{"formula": "3R-MoSSe", "sg": "R3m", "case": "+1.5% biaxial strain in the (0001) plane", "xc": "r2SCAN+D3(BJ)", "computed energy band gap [eV]": 0.71, "measured": "MoSSe (P3m1): optical gap = 1.78 eV (film, 1 layer, 0 K, photoluminescence of the neutral exciton)"}